Computed values

With DFT (PBE), we obtain for Ba2SbTaO6 (P4/mmm) a volume of 15.5 Å³/atom.
Calculations on AlIn3N4 (R3m) (ε_biax = -2% in the (10-10) plane) with GFN1-xTB (tight binding) yield a volume of 15.8 Å³/atom.
Calculations on ZrPdSn (F-43m) with MACE-MPA-0+D3(BJ) (machine-learned potential) yield a volume of 21.0 Å³/atom. In experiments on ZrPdSn (F-43m), the volume is 21.05 Å³/atom (diffraction).
Calculations on AlGaAsSb (Pmm2) (same cell size and shape as GaAlPSb) with HSE06 hybrid DFT yield a computed band gap of 0.99 eV.
With DFT (PBEsol), we obtain for NbTiHfN3 (Imm2) a longest distance from Hf to its first shell of neighbours of 2.200 Å.
With DFT-LDA, we obtain for Mg2SiGeO6 (Cm) (remark: doubtful: it includes the strain energy of another functional's geometry) a formation energy of -2.75 eV/atom.
With DFT-LDA, we obtain for GaInAs2 (P-4m2) (same cell size and shape as InGaSb2) a bulk modulus of 21 GPa.
With DFT-LDA, we obtain for Ni2Cl3Br (C2/m) (under biaxial strain of +3% in the (001) plane, other dimensions fixed) a magnetic moment of 0.67 μB/atom.
Calculations on a nanosheet of iron(II) bromide (FeBr2) (same cell size and shape as CuBr2) with DFT (PBE) yield a mean distance to the nearest neighbour of 2.518 Å, a height between the outermost atoms of 2.897 Å and a mean distance from the Fe site to its 4 nearest neighbours of 2.518 Å.
With PET-OMat-S (machine-learned potential), we obtain for HgSiNP (P3m1) (-0.75% strain applied along the [11-20] axis) a volume of 17.6 Å³/atom.
Calculations on iron (Fe) (Fm-3m) with r2SCAN+rVV10 (remark: doubtful) yield an elastic constant C44 of 273.9 GPa, a Poisson's ratio (Hill average) of 0.256, a longitudinal speed of sound in a polycrystal of 7.816 km/s, a transverse speed of sound in a polycrystal of 4.477 km/s and an elastic Debye temperature of 690.4 K. Experiment gives Fe (Im-3m) a longitudinal speed of sound of 5.85 km/s (plate (bulk) velocity). Experiment gives Fe (bcc, Im-3m) a Poisson's ratio of 0.293 and a transverse speed of sound of 3.25 km/s (298 K). Experiment gives Fe (phase not stated) a Debye temperature of 470 K (mostly from low-temperature calorimetry).
With MACE-MPA-0 (machine-learned potential), we obtain for VNbN2 (P321) a volume of 10.5 Å³/atom.